Calculated properties

WC gives rock-salt SrS [Fm-3m] (+2% uniaxial strain along [001]) (remark: without LO-TO splitting) a highest optical phonon frequency at Γ of 197 cm^-1. Experiment gives unstrained SrS (Fm-3m) a zone-centre TO phonon of 185 cm⁻¹. PET-OMat-S+D3(BJ) (machine-learned potential) gives Cd2PI [No. 160] (+1.5% equibiaxial strain in (0001), other strain components zero) (remark: without LO-TO splitting) a highest optical phonon frequency at Γ of 296 cm^-1. Stillinger-Weber (force field) gives ordered Cd0.5Zn0.5Se [No. 160] (ε_biax = +3% in the (0001) plane) (remark: without LO-TO splitting) a highest optical phonon frequency at Γ of 306 cm^-1. GGA-PBE predicts that Ga2Al2PSb3 [P-4m2] (remark: without LO-TO splitting) has a highest optical phonon frequency at Γ of 340 cm^-1. MACE-MPA-0 (machine-learned potential) predicts that KLaSn2O6 [No. 123] (remark: without LO-TO splitting) has a highest optical phonon frequency at Γ of 705 cm^-1. PET-OMat-S (machine-learned potential) predicts that In4AlN3P2 [No. 160] (remark: without LO-TO splitting) has a highest optical phonon frequency at Γ of 690 cm^-1. PBE+D3(BJ) predicts that wurtzite InN [P63mc] (at 3 GPa) (remark: without LO-TO splitting) has a highest optical phonon frequency at Γ of 572 cm^-1. As measured, InN (F-43m) has a highest zone-centre phonon of 457 cm⁻¹ (film, Raman scattering). MACE-MPA-0 (machine-learned potential) gives TaNbSe5 [No. 25] (remark: without LO-TO splitting) a highest optical phonon frequency at Γ of 218 cm^-1.